{"compound": "Mo2Co3", "space_group": "P3m1", "system": "at 12 GPa", "method": "GGA-PBEsol", "volume [Å³ per atom]": 12}
{"compound": "Au2In2Sb", "space_group": "P-3m1", "method": "GGA-PBEsol", "volume [Å³ per atom]": 24}
{"compound": "Ba2PtCu", "space_group": "R3m", "system": "(0001) biaxial strain, ε = -0.75%", "method": "GGA-PBEsol", "volume [Å³ per atom]": 35}
{"compound": "HgF", "space_group": "I4/mmm", "method": "MACE-MPA-0+D3(BJ) (machine-learned potential)", "volume [Å³ per atom]": 20, "experimental value": "volume = 18.25 Å³/atom (diffraction)"}
{"compound": "SrO", "space_group": "P63/mmc", "system": "(11-20) biaxial strain, ε = -2%", "method": "LDA", "volume [Å³ per atom]": 16, "experimental value": "unstrained SrO (Fm-3m): volume = 17.19 Å³/atom (298 K, diffraction)"}
{"compound": "Ba2LaCoO6", "space_group": "Fm-3m", "system": "(001) biaxial strain, ε = +1%", "method": "r²SCAN", "volume [Å³ per atom]": 15}
{"compound": "W2MoCo2Ni7", "space_group": "C2/m", "system": "(010) biaxial strain, ε = -3%", "method": "r²SCAN", "volume [Å³ per atom]": 11}
{"compound": "Pb2CdSn2S5", "space_group": "R3m", "method": "r²SCAN", "volume [Å³ per atom]": 25}
{"compound": "MgCd2ZnTe4", "space_group": "R3m", "system": "(0001) biaxial strain, ε = -1.5%", "method": "r²SCAN", "volume [Å³ per atom]": 33}
{"compound": "C26H18N4Ni", "space_group": "Cmc21", "system": "at p = 4.5 GPa", "method": "rVV10", "remark": "doubtful: the cell isn't fully relaxed", "volume [Å³ per atom]": 8, "experimental value": "C26H18N4Ni (Cmc21) at ambient pressure: volume = 9.38 Å³/atom (150 K, diffraction)"}
{"compound": "LaCmBr3Cl3", "space_group": "P-6", "system": "-3% uniaxial strain along [11-20]", "method": "GGA-PBEsol", "volume [Å³ per atom]": 27}
{"compound": "TaV2C", "space_group": "Cmcm", "method": "GGA-PBEsol", "volume [Å³ per atom]": 12}
{"compound": "Ga2AlAs3", "space_group": "Cmc21", "method": "r²SCAN", "volume [Å³ per atom]": 23}
{"compound": "Ti2Pt3S5Se5", "space_group": "P3m1", "method": "GFN1-xTB (tight binding)", "remark": "doubtful: it relaxed to a cell whose proportions differ from the given one's by over 8%", "volume [Å³ per atom]": 18}
{"compound": "Sr6TeS4Se", "space_group": "C2/m", "system": "at p = 0.5 GPa", "method": "PET-OMat-S (machine-learned potential)", "volume [Å³ per atom]": 30}
{"compound": "Sc4InGaN2", "space_group": "P-6m2", "method": "r²SCAN", "volume [Å³ per atom]": 16}
{"compound": "Sc3AuO6", "space_group": "P-1", "method": "MACE-MPA-0 (machine-learned potential)", "volume [Å³ per atom]": 12}
{"compound": "Nb6AlSn", "space_group": "Pm-3", "method": "GGA-PBEsol", "volume [Å³ per atom]": 18}
{"compound": "Hg2SnS2Te", "space_group": "I4/mmm", "method": "rMS-RPBEl", "volume [Å³ per atom]": 25}
{"compound": "Zr2FeRh", "space_group": "Fm-3m", "method": "GGA-PBEsol", "volume [Å³ per atom]": 16}
{"compound": "Cs2AgRhCl6", "space_group": "Fm-3m", "method": "r²SCAN", "volume [Å³ per atom]": 26}
{"compound": "Pb4Sn2Se5Te", "space_group": "P3m1", "system": "at p = 8 GPa", "method": "HSE", "remark": "doubtful: the k-mesh, or the interpolation on it, may be too coarse", "volume [Å³ per atom]": 26}
{"compound": "N2Se3O2", "space_group": "C2/c", "method": "rev-vdW-DF2", "volume [Å³ per atom]": 18}
{"compound": "SrPtBr6", "space_group": "R-3", "method": "r²SCAN", "volume [Å³ per atom]": 31}